Task: estimate the HSE06 result for SrW2O6 (C2/m).
Answer: average volume per atom 14.0 A^3/atom

Q: What does HSEsol give for Zn3Cr3O8 (C2/m)?
A: The average volume per atom is 10.1 A^3/atom.

Task: estimate the r2SCAN result for Sc2ZrN2 (Immm).
Answer: average volume per atom 14.2 A^3/atom

Task: estimate the r²SCAN+rVV10 result for HfMoP (P-62m).
Answer: average volume per atom 15.5 A^3/atom

Task: estimate the r2SCAN result for FeIrO4 (I41md).
Answer: average volume per atom 10.3 A^3/atom

Q: What does r2SCAN give for Sc12Ni6Bi (R-3)?
A: The average volume per atom is 19.6 A^3/atom.

Task: estimate the r2SCAN result for LiPdH (P4/mmm).
Answer: average volume per atom 10.0 A^3/atom

Q: What does r²SCAN+rVV10 give for Cu2CdGeSe2S2 (C2)?
A: The average volume per atom is 21.1 A^3/atom.

Q: What does r2SCAN give for RhCu4 (I4/m)?
A: The average volume per atom is 12.0 A^3/atom.

Q: What does r2SCAN give for Sc3In5 (Cmmm)?
A: The average volume per atom is 22.5 A^3/atom.

In experiments on SiSe2 (Ibam), the volume is 28.25 Å³/atom (diffraction).
Q: What does r²SCAN+D4 give for SiSe2 (P21/c)?
A: The average volume per atom is 27.4 A^3/atom.

Q: What does r²SCAN+rVV10 give for Ho3SnN (Pm-3m)?
A: The average volume per atom is 21.2 A^3/atom.

Q: What does r²SCAN+rVV10 give for Ge3TeSe2 (P3m1)?
A: The average volume per atom is 24.2 A^3/atom.

Q: What does r2SCAN give for Ta2CuGa3 (P63/mmc)?
A: The average volume per atom is 14.6 A^3/atom.

Experimentally, V3Pt (Pm-3n) has a volume of 13.95 Å³/atom (diffraction).
Task: estimate the r2SCAN result for A15 V3Pt (Pm-3n).
Answer: average volume per atom 13.8 A^3/atom

Experimentally, Zn (P63/mmc) has a volume of 15.21 Å³/atom (diffraction).
Task: estimate the r²SCAN+rVV10 result for hcp Zn (P63/mmc).
Answer: average volume per atom 14.1 A^3/atom

When Y2MoO6 (C2/c) is measured, the volume is 12.70 Å³/atom (diffraction).
Q: What does r²SCAN0 give for Y2MoO6 (C2/c)?
A: The average volume per atom is 12.6 A^3/atom.

Task: estimate the PBEsol result for YNiC2 (Amm2).
Answer: average volume per atom 11.8 A^3/atom

Task: estimate the r2SCAN result for Mn2Cr3O12 (P21/c).
Answer: average volume per atom 13.7 A^3/atom

Task: estimate the r2SCAN result for Li2RuO3 (C2/m).
Answer: average volume per atom 8.8 A^3/atom

Task: estimate the r2SCAN result for ScNbP (Pnma).
Answer: average volume per atom 17.1 A^3/atom

Q: What does PBEsol give for cubic perovskite BaMoO3 (Pm-3m)?
A: The average volume per atom is 12.9 A^3/atom.

Q: What does HSE06 give for AgCuZnSnSe4 (I-4)?
A: The average volume per atom is 25.0 A^3/atom.

Q: What does r2SCAN give for Sc2SiO5 (C2/c)?
A: The average volume per atom is 12.1 A^3/atom.

When CsGaS2 (C2/c) is measured, the volume is 30.83 Å³/atom (diffraction).
Task: estimate the HSE06 result for CsGaS2-mC16 (C2/c).
Answer: average volume per atom 32.5 A^3/atom

Q: What does r2SCAN give for Bi10Te3 (R-3m)?
A: The average volume per atom is 35.6 A^3/atom.

Task: estimate the r2SCAN result for Nb3C (Immm).
Answer: average volume per atom 15.1 A^3/atom

In experiments on Cu2Sc2O5 (Pna21), the volume is 11.26 Å³/atom (diffraction).
Q: What does r²SCAN+U give for Cu2Sc2O5 (Pna21)?
A: The average volume per atom is 11.2 A^3/atom.

Q: What does HSE06+D3 give for AgZnGaTe3 (Cm)?
A: The average volume per atom is 28.7 A^3/atom.

Q: What does PBEsol give for Sc5S7 (C2/m)?
A: The average volume per atom is 18.6 A^3/atom.

Q: What does r2SCAN give for Ca2FeAlPO3 (P4/nmm)?
A: The average volume per atom is 12.8 A^3/atom.

Task: estimate the r²SCAN+rVV10 result for BaGa2SiS6 (P1).
Answer: average volume per atom 22.7 A^3/atom